Q: What does rev-vdW-DF2 give for SnIBr2 (C2/m) (-3% biaxial strain in the (001) plane)?
A: The calculated smallest valence-to-conduction band gap at the same k-point is 1.544 eV.

Task: estimate the N12 result for rhombohedral N8Ti3Y5 (R-3m) (ε_[1-100] = +0.8%, uniaxial).
Answer: mean atomic volume 12.1 Å^3/atom

Q: What does SCAN give for anti-CdCl2-type dicesium oxide?
A: The mean atomic volume is 33.9 Å^3/atom.
Measurements on Cs2O (R-3m) find a volume of 33.10 Å³/atom (diffraction).

Task: estimate the PET-OMat-S (machine-learned potential) result for LaAuInGa2 (Imm2).
Answer: mean atomic volume 22.7 Å^3/atom

Task: estimate the LAK result for La6SnPb2 (Amm2) (remark: doubtful: it includes the strain energy of another functional's geometry).
Answer: heat of formation -0.56 eV per atom

Task: estimate the r2SCAN result for trigonal BaGe2Te3 (P-3m1) (using the BaSn2Te3 cell parameters) (remark: doubtful).
Answer: directional harmonic mean hole mass ⟨1/m_h*⟩⁻¹ 0.598 m₀

Q: What does evGW@r2SCAN give for monoclinic Al2BrI (C2/m) (using the Ga2IBr cell parameters)?
A: The calculated band gap is 1.71 eV.

Task: estimate the optB88-vdW result for hexagonal PoTi (P63/mmc).
Answer: mean atomic volume 23.7 Å^3/atom
When it is measured, the volume is 22.66 Å³/atom (diffraction).

Q: What does M06 give for orthorhombic Ba3GeO (Pnma)?
A: The calculated smallest valence-to-conduction band gap at the same k-point is 1.210 eV.
Experimentally, Ba3GeO (Pnma) has an optical gap of 0.58 eV (at an unstated temperature, by diffuse reflectance, on a polycrystal).

Q: What does CHGNet 0.3.0+D3(BJ) (machine-learned potential) give for GeI3 (R-3) (remark: doubtful: it relaxed to a cell whose proportions differ from the given one's by over 8%)?
A: The mean atomic volume is 37.6 Å^3/atom.

Task: estimate the N12 result for trigonal Ag2BaMgO8Ta2 (P-3).
Answer: modulus of rigidity (Hill average) 28.59 GPa, E_Hill 77.03 GPa, single-crystal elastic constant C11 136.5 GPa, single-crystal elastic constant C12 89.51 GPa and single-crystal elastic constant C13 50.24 GPa

Q: What does mBEEF give for Sr2HgPAs (Cmc21)?
A: The directional harmonic mean hole mass ⟨1/m_h*⟩⁻¹ is 0.338 m₀.